compound; symmetry; theory; E_form [eV/atom]; measured
BaLaNb2O6 (barium lanthanum niobium oxide); P4/mmm; GGA-PBEsol; -2.91; -
Ba2ZnO3 (barium zinc oxide); Cmc21; GGA-PBEsol; -2.25; -
SbInSe3; P21/m; LDA; -0.37; -
chalcostibite copper antimony disulphide; -; optB88-vdW; -0.43; formation enthalpy = -126.9 kJ/mol (powder, 298 K, EMF with a Cu+ solid electrolyte)